Simulation summary

Compound; Space group; Case; Method; Calculated bandgap [eV]; experiment
B2ClBr5; Pm; at 1 GPa; HSE06+D3; 4.88; -
Rb3CoH6; Fm-3m, No. 225; -; TASK; 2.96; -
LaMnIn5; P4/mmm, No. 123; -; r2SCAN+SOC; 0.00; -
NbSCl2; C2; -; r2SCAN+D3(BJ); 1.01; -
Hf3ZrO8; R-3m, No. 166; P = 15 GPa; r2SCAN+rVV10; 4.22; -
Nb2Co4Si3; P-3m1, No. 164; lattice fixed to that of Nb2Co4Al3; PBEsol+DMFT; 0.00; -
Sn3Si3C4Ge2; Cm, No. 8; ε_biax = +0.8% in the (001) plane; DFT (PBEsol); 0.00; -
SnGa2GeP4; Fmm2, No. 42; -; HSE06 hybrid DFT; 0.00; -
MnPd4Pt; C2/m, No. 12; -; r2SCAN meta-GGA; 0.00; -
Cd4MgSTe4; R3m, No. 160; -; HSE06 hybrid DFT; 1.25; -
In2Al4As5Sb; P3m1; -0.5% biaxial strain in the (0001) plane; r2SCAN0; 2.12; -
CoNiB; Aem2; +1.5% biaxial strain in the (100) plane, other dimensions held; DFT (PBEsol); 0.00; -
CoNi2In3; P-3m1, No. 164; -; HSEsol; 0.00; -
SrY2Cl8; P4/mmm, No. 123; -; DFT (PBEsol); 3.13; -
MnFeCo2Ni; Fmm2, No. 42; ε_biax = +1.2% in the (001) plane; r2SCAN meta-GGA; 0.00; -
HfSn2PtS8; P3m1, No. 156; ε_biax = +2.4% in the (0001) plane; evGW0@PBEsol; 1.28; -
MgZnHg2Te4; I-42m, No. 121; ε_biax = +3% in the (001) plane; HSE06 hybrid DFT; 1.04; -
InSc4N5; I4/m, No. 87; -; r2SCAN meta-GGA; 1.32; -
SrMg2Ir4Si4; I-42m; -1% uniaxial strain along [100]; DFT (PBEsol); 0.00; -
BaSr3O3; Imm2, No. 44; -; PBE0; 1.23; -
Sb8Se9; R-3m, No. 166; ε_biax = +2% in the (0001) plane; rev-vdW-DF2; 0.00; -
Hg4ZnTe5; R-3m, No. 166; -; DFT (PBEsol); 0.00; -
Ni2AgCu2; I4mm, No. 107; -; DFT (PBEsol); 0.00; -
CGeSi3; C2/m; at 4 GPa; BLYP; 0.00; -
Sr2ZrTaO6; Fm-3m, No. 225; lattice fixed to that of Ba2ZrTaO6; HSE06 hybrid DFT; 0.00; -
Nb3MoN4; P-6m2, No. 187; ε_biax = +0.5% in the (0001) plane; DFT (PBEsol); 0.00; -
4H-germanium; -; -; HSE06 hybrid DFT; 0.54; -
Bi2MoO6; I-42m, No. 121; -; HSE06 hybrid DFT; 3.88; Bi2MoO6 (Pca21): band gap 2.68 eV (powder, UV-visible absorption edge)
MoCo3; I4/mmm; -; PBEsol+SOC; 0.00; -
BaSrLaBiO6; Cm, No. 8; -; r2SCAN meta-GGA; 2.46; -
carbon disulphide (CS2); Pa-3, No. 205; ε_biax = -0.8% in the (001) plane; rev-vdW-DF2; 2.98; -
C6H12N2PdS4; P-1, No. 2; ε_biax = -1% in the (100) plane; HSE06+D3; 3.42; -